With PET-MAD-S 1.6 (machine-learned potential), we obtain for ScZn2Te3Cl in P-6m2 (remark: without LO-TO splitting) a highest phonon wavenumber at q = 0 (without LO–TO splitting) of 351 cm^-1.

Calculations on HfGe$_{2}$Si$_{3}$N$_{8}$ in Pm, #6 with GGA-PBEsol (remark: without LO-TO splitting) yield a highest phonon wavenumber at q = 0 (without LO–TO splitting) of 1054 cm^-1.

With r²SCAN, we obtain for tantalum pentoxide in Cmmm, #65 (+2.25% equibiaxial strain in (001)) (remark: without LO-TO splitting) a highest phonon wavenumber at q = 0 (without LO–TO splitting) of 765 cm^-1.

Calculations on Pb$_{2}$RbPBr$_{2}$ in P$\bar{6}$m2, #187 (+2% equibiaxial strain in (0001), other strain components zero) with PET-MAD-S 1.6 (machine-learned potential) (remark: without LO-TO splitting) yield a highest phonon wavenumber at q = 0 (without LO–TO splitting) of 212 cm^-1.

With PET-OMat-S (machine-learned potential), we obtain for ZnHgK$_{2}$As$_{2}$ in P$\bar{6}$m2, #187 (remark: without LO-TO splitting) a highest phonon wavenumber at q = 0 (without LO–TO splitting) of 182 cm^-1.

With PET-MAD-S 1.6 (machine-learned potential), we obtain for hafnon (hafnium silicate) (uniaxial [100] strain of +2.4%) (remark: without LO-TO splitting) a highest phonon wavenumber at q = 0 (without LO–TO splitting) of 989 cm^-1. When unstrained HfSiO4 (I41/amd) is measured, the highest zone-centre phonon is 1022 cm⁻¹ (powder, Raman spectroscopy).

With GGA-PBE, we obtain for rock-salt cadmium oxide (at 3 GPa) (remark: without LO-TO splitting) a highest phonon wavenumber at q = 0 (without LO–TO splitting) of 253 cm^-1. Experimentally, CdO (rocksalt, Fm-3m) at ambient pressure has a highest zone-centre phonon of 262 cm⁻¹ (infrared measurements).

Calculations on Al2AsSb in R3m (+1.5% biaxial strain in the (0001) plane, other dimensions held) with GGA-PBE (remark: without LO-TO splitting) yield a highest phonon wavenumber at q = 0 (without LO–TO splitting) of 337 cm^-1.

With PET-OMat-S (machine-learned potential), we obtain for Pd3Cd7 in Im-3m (remark: without LO-TO splitting) a highest phonon wavenumber at q = 0 (without LO–TO splitting) of 181 cm^-1.

With PET-OMat-S (machine-learned potential), we obtain for Al$_{4}$NiCoRu$_{2}$ in R$\bar{3}$m, #166 (remark: without LO-TO splitting) a highest phonon wavenumber at q = 0 (without LO–TO splitting) of 341 cm^-1.

Calculations on SnGeC$_{3}$ in Cm, #8 with PET-OMat-S (machine-learned potential) (remark: without LO-TO splitting) yield a highest phonon wavenumber at q = 0 (without LO–TO splitting) of 1019 cm^-1.

Calculations on trigonal tellurium with r²SCAN (remark: without LO-TO splitting) yield a highest phonon wavenumber at q = 0 (without LO–TO splitting) of 142 cm^-1. When it is measured, the highest zone-centre phonon is 142 cm⁻¹ (crystalline tellurium, Raman scattering).

Calculations on NaCs$_{5}$Se$_{3}$ in P$\bar{6}$2m, #189 (in the Rb$_{5}$NaSe$_{3}$ lattice) with GGA-PBEsol (remark: without LO-TO splitting) yield a highest phonon wavenumber at q = 0 (without LO–TO splitting) of 252 cm^-1.

Calculations on GaAgSSe in P$\bar{6}$m2, #187 with rVV10 (remark: without LO-TO splitting) yield a highest phonon wavenumber at q = 0 (without LO–TO splitting) of 288 cm^-1.

Calculations on Zn$_{5}$Fe$_{5}$CdCa in P3m1, #156 with MACE-MPA-0 (machine-learned potential) (remark: without LO-TO splitting) yield a highest phonon wavenumber at q = 0 (without LO–TO splitting) of 283 cm^-1.

Calculations on SRO in C2/m, #12 with MACE-MPA-0 (machine-learned potential) (remark: without LO-TO splitting) yield a highest phonon wavenumber at q = 0 (without LO–TO splitting) of 639 cm^-1.